SevenNet-0+D3(BJ) (machine-learned potential) gives RbKBi2O4 [C2, #5] (remark: without LO-TO splitting) a highest Γ-point phonon frequency of 520 1/cm.

GGA-PBEsol gives SnGeS4 [I-4, #82] (uniaxial ε_[100] = +2.4%, ε⊥ = 0) a mean NN distance of 2.257 Å, a smallest first-neighbour distance of sulfur of 2.223 Å and a longest S–neighbour distance in the first coordination sphere of 2.423 Å.

SevenNet-l3i5 (machine-learned potential) gives NiCoB2 [P21/m, #11] a mean atomic volume of 7.9 A^3/atom.

GGA-PBEsol gives HfCo2 [Fd-3m, #227] a N(E) within ~0.2 eV of EF of 1.325 states/eV per atom, a spin polarisation in the vicinity of the Fermi level of -0.02 % and a maximum local spin moment of 0.234 μB.

GGA-PBE predicts that YGe2TaO6 [P4/mmm, #123] (pressurized to 12 GPa) has a mean atomic volume of 13.4 A^3/atom.

GGA-PBEsol predicts that cubic strontium stannate [Pm-3m, #221] (under uniaxial strain of +1% in the [001] direction) has a calculated energy band gap of 0.80 eV. In experiments on unstrained SrSnO3 (Pnma), the band gap is 3.9 eV (powder, 295 K, UV-Vis-NIR reflectance).

GGA-PBEsol gives CaZnO2 [Cmmm] (remark: without LO-TO splitting) a highest Γ-point phonon frequency of 570 1/cm.

LDA gives Ti2HfCN2 [I4/mmm, #139] a N(E) within ~0.2 eV of EF of 0.381 states/eV per atom.

PET-MAD-S 1.6 (machine-learned potential) predicts that WPdSi [Pnma, #62] ((001)-plane biaxial strain: -1%) (remark: doubtful: it relaxed to a cell whose proportions differ from the given one's by over 8%) has a strain energy of 2.282 meV/atom and an average in-plane stress (tensile positive) of -2.510 GPa.

HSE06@PBE gives AlIn3As4 [Cm, #8] a calculated energy band gap of 0.77 eV.

GGA-PBEsol predicts that In3Cu5O4 [Pm, #6] (pressurized to 2 GPa) has a mean atomic volume of 14.5 A^3/atom.

CHGNet 0.3.0 (machine-learned potential) predicts that KNbO3 [Pm-3m] (+2% biaxial strain in the (001) plane, other dimensions held) has a strain energy of 13.62 meV/atom and an average in-plane stress (tensile positive) of 7.861 GPa.

PET-MAD-S 1.6 (machine-learned potential) predicts that GeSb2Te4 [I-4m2] has a mean atomic volume of 31.8 A^3/atom.

LDA gives α-titanium aluminum carbide 312 ((0001)-plane biaxial strain: -3%) (remark: doubtful: the average over energy may be far from the value at the Fermi level itself, and can even change the other way) a N(E) within ~0.4 eV of EF of 0.361 states/eV per atom.

GGA-PBEsol gives pyrite-type silicon diphosphide a N(E) within ~0.4 eV of EF of 0.135 states/eV per atom.

GGA-PBEsol predicts that SrCaTiSnO6 [Pmmm, #47] (pressurized to 2.5 GPa) has a mean atomic volume of 12.2 A^3/atom.

PBE+rVV10L gives Ba2GaTaO6 [P4/mmm, #123] ((100)-plane biaxial strain: +1.2%) a calculated minimum vertical band gap of 1.764 eV.

GGA-PBE predicts that IrCoCu2Al4 [Cmm2] (+1.5% uniaxial strain along [010]) has a longest Co–neighbour distance in the first coordination sphere of 3.107 Å and a mean ε_trans of -0.324 %.

PET-MAD-S 1.6 (machine-learned potential) gives ZrTi3V2N6 [Pmm2, #25] ((001)-plane biaxial strain: +0.8%) a mean atomic volume of 9.8 A^3/atom.

rev-vdW-DF2 predicts that Ga3AlB2N6 [P3m1, #156] has a formation enthalpy of -0.16 eV per atom.

GFN1-xTB (tight binding) predicts that W3SnS4Se4 [Pmm2] (remark: doubtful: it relaxed to a cell whose proportions differ from the given one's by over 8%; without LO-TO splitting) has a highest Γ-point phonon frequency of 393 1/cm.

GGA-PBE predicts that KCu4S3 [P4/mmm] has a N(E) within ~0.2 eV of EF of 0.433 states/eV per atom.

rSCAN predicts that Ge3Si [P3m1, #156] (under uniaxial strain of -1.5% in the [0001] direction) has a mean atomic volume of 21.9 A^3/atom.

LDA predicts that B2NP [P-6m2, #187] has a formation enthalpy of 0.06 eV per atom.